PBE gives NiAs-type CrSb (P63/mmc) a V/N of 20.3 Å³/atom. As measured, it has a volume of 19.88 Å³/atom (diffraction).
r2SCAN predicts that LiAg₂Al (Fm3̄m) has a V/N of 15.5 Å³/atom. Experiment gives it a volume of 15.74 Å³/atom (diffraction).
HSE06+D3 predicts that KOH·H₂O (P2₁) has a magnetization M of 0.00 μ_B/atom.
r2SCAN gives RbCrF₆ (R3̄) a maximum on-site magnetic moment of 0.84 Bohr magnetons.
r2SCAN gives CuSO₄ (P4/n) a mass density of 3.16 g/cc, a ΔE vs. competing phases of 39 meV per atom and an atomisation energy per atom of 4.21 eV/atom. When CuSO4 (Pnma) is measured, the cohesive energy is 2385.2 kJ/mol, or 4.1201 eV per atom (standard enthalpy of atomisation at 298 K). When CuSO4 (chalcocyanite, Pnma) is measured, the density is 3.89 g/cm³ (calculated from the cell, X-ray cell).
r2SCAN gives CoReO4Br (P63mc) a V/N of 21.2 Å³/atom.
PBE predicts that AgInS2 (F-43m) has a ΔHf of -0.18 eV/atom.
r2SCAN gives LuPdGe2 (Immm) an elastic shear modulus of 40.4 GPa and an E-modulus of 108 GPa.
evGW0 predicts that ordered Mg₀.₂₅Zn₀.₇₅Te (I4̄2m) has a calculated energy gap of 2.72 eV. When Mg0.25Zn0.75Te (alloy, F-43m) is measured, the band gap is 2.4 eV (UV-vis-NIR transmittance).
PBE gives ScNbN₂ (P6₃/mmc) a mass density of 6.33 g/cc, a ΔE vs. competing phases of -124 meV per atom, an atomisation energy per atom of 7.06 eV/atom and a total density of states (TDOS) at EF of 0.00 per eV per atom.
r2SCAN gives Ta₂O₃I₄ (R3) a magnetization M of 0.00 μ_B/atom.
HSE06 gives BaPb₂Cl₆ (P3) a calculated energy gap of 4.61 eV.